Simulation summary

RPBE run on SnSr2S3F2 (No. 62) finished: computed minimum direct band gap = 2.16 eV
optB88-vdW run on zinc blende ZnS finished: C33 = 97.9 GPa, C44 = 45.5 GPa, C66 = 45.5 GPa; vs experimental value: C44 = 46.13 GPa (single crystal, 300 K)